At the GGA-PBEsol level, Mn2PtPd5 [P4/mmm] shows a lattice constant a of 3.848 Å, a lattice constant c of 7.722 Å, a density of 12.15 g/cm³, a mean distance to the nearest neighbour of 2.721 Å, a shortest distance from Pt to its first shell of neighbours of 2.721 Å and a longest distance from Pt to its first shell of neighbours of 2.725 Å.

At the r²SCAN level, HfZrWC [P-6m2] (under uniaxial strain of -1% in the [0001] direction) shows a lattice constant a of 3.134 Å, a lattice constant c of 15.31 Å, a density of 11.87 g/cm³, a mean distance to the nearest neighbour of 2.411 Å, a shortest distance from Zr to its first shell of neighbours of 3.073 Å and a longest distance from Zr to its first shell of neighbours of 3.238 Å.

At the GGA-PBE level, Ti3Ta3Al2C4 [P-3m1] (under biaxial strain of -1.2% in the (0001) plane) shows a lattice constant a of 3.059 Å, a lattice constant c of 19.06 Å, a density of 8.472 g/cm³, a mean distance to the nearest neighbour of 2.262 Å, a shortest distance from Ta to its first shell of neighbours of 2.172 Å and a longest distance from Ta to its first shell of neighbours of 2.213 Å.

According to PBE+D3(BJ), TaMo3S6Se2 [Pm] has a lattice constant a of 5.574 Å, a lattice constant b of 3.220 Å, a lattice constant c of 12.20 Å, a density of 6.213 g/cm³, a mean distance to the nearest neighbour of 2.432 Å and a β of the conventional cell of 90.21 °.

At the GGA-PBEsol level, IrPtNi2Si4 [Pm] (under biaxial strain of +1.2% in the (100) plane) shows a lattice constant a of 5.190 Å, a lattice constant b of 3.490 Å, a lattice constant c of 5.952 Å, a density of 9.503 g/cm³, a mean distance to the nearest neighbour of 2.345 Å and a shortest distance from Ni to its first shell of neighbours of 2.287 Å.

Experiment gives Mn2V2O7 (C2/m) a = 6.71, b = 8.726, c = 4.97 Å (on the paper's own axes) and a density of 3.79 g/cm³ (thortveitite type, pycnometry). According to GGA-PBE, beta-Mn2V2O7 [C2/m] has a lattice constant a of 6.408 Å, a lattice constant b of 8.775 Å, a lattice constant c of 5.067 Å, a density of 3.859 g/cm³, a mean distance to the nearest neighbour of 1.812 Å and a β of the conventional cell of 102.0 °.

At the GGA-PBE level, HfZr2TiN4 [Pmm2] (under uniaxial strain of +2% in the [100] direction) shows a lattice constant a of 3.192 Å, a lattice constant b of 5.384 Å, a lattice constant c of 5.383 Å, a density of 8.343 g/cm³, a mean distance to the nearest neighbour of 2.220 Å and a shortest distance from Ti to its first shell of neighbours of 2.188 Å.

At the GGA-PBEsol level, GdZnTl [P63/mmc] (under biaxial strain of -0.8% in the (0001) plane) shows a lattice constant a of 4.640 Å, a lattice constant c of 7.210 Å, a density of 10.55 g/cm³, a mean distance to the nearest neighbour of 2.862 Å, a shortest distance from Tl to its first shell of neighbours of 2.679 Å and a longest distance from Tl to its first shell of neighbours of 2.679 Å.

At the GGA-PBE level, Ba2CuS3 [P-6] (under 6 GPa pressure) shows a lattice constant a of 7.050 Å, a lattice constant c of 4.242 Å, a density of 3.950 g/cm³, a mean distance to the nearest neighbour of 2.411 Å, a shortest distance from Ba to its first shell of neighbours of 2.881 Å and a longest distance from Ba to its first shell of neighbours of 3.001 Å.

According to GGA-PBE, Mn5Pt2Pd3 [P2/m] (+1.2% biaxial strain in the (010) plane) has a lattice constant a of 6.955 Å, a lattice constant b of 2.944 Å, a lattice constant c of 7.545 Å, a density of 10.64 g/cm³, a mean distance to the nearest neighbour of 2.717 Å and a shortest distance from Pt to its first shell of neighbours of 2.710 Å.

According to GGA-PBEsol, BaCaAu2Si2 [Pmm2] has a lattice constant a of 4.237 Å, a lattice constant b of 4.614 Å, a lattice constant c of 7.439 Å, a density of 7.164 g/cm³, a mean distance to the nearest neighbour of 2.728 Å and a shortest distance from Ca to its first shell of neighbours of 3.311 Å.

At the GGA-PBE level, V2TaNbO8 [C2/m] (under uniaxial strain of +3% in the [100] direction) shows a lattice constant a of 9.726 Å, a lattice constant b of 6.016 Å, a lattice constant c of 4.634 Å, a density of 6.171 g/cm³, a mean distance to the nearest neighbour of 2.004 Å and a shortest distance from Nb to its first shell of neighbours of 2.010 Å.

According to PBE+D3(BJ), WMoS3Te [P3m1] (under biaxial strain of +1% in the (0001) plane) has a lattice constant a of 3.262 Å, a lattice constant c of 12.48 Å, a density of 7.272 g/cm³, a mean distance to the nearest neighbour of 2.468 Å, a shortest distance from W to its first shell of neighbours of 2.431 Å and a longest distance from W to its first shell of neighbours of 2.433 Å.

According to PBE+D3(BJ), W2Mo2SeTe7 [Pm] (-1% biaxial strain in the (001) plane) has a lattice constant a of 6.220 Å, a lattice constant b of 3.417 Å, a lattice constant c of 13.60 Å, a density of 8.835 g/cm³, a mean distance to the nearest neighbour of 2.690 Å and a shortest distance from W to its first shell of neighbours of 2.534 Å.

When unstrained MnTe (NiAs type, P63/mmc) is measured, a = 4.12, c = 6.69 Å. When unstrained MnTe (hexagonal, P63/mmc) is measured, the density is 6 g/cm³ (298 K). According to GGA-PBEsol, manganese telluride (MnTe) [P63/mmc] (under biaxial strain of +1% in the (11-20) plane) has a lattice constant a of 3.995 Å, a lattice constant c of 6.251 Å, a density of 7.075 g/cm³, a mean distance to the nearest neighbour of 2.773 Å, a shortest distance from Mn to its first shell of neighbours of 2.773 Å and a longest distance from Mn to its first shell of neighbours of 3.126 Å.

Experiment gives BaTiO3 (Pm-3m) a = 4.012 Å (perovskite) and a density of 6.02 g/cm³ (cubic). At the r²SCAN level, cubic BTO [Pm-3m] shows a lattice constant a of 3.998 Å, a density of 6.061 g/cm³, a mean distance to the nearest neighbour of 2.164 Å, a shortest distance from Ba to its first shell of neighbours of 2.827 Å and a longest distance from Ba to its first shell of neighbours of 2.827 Å.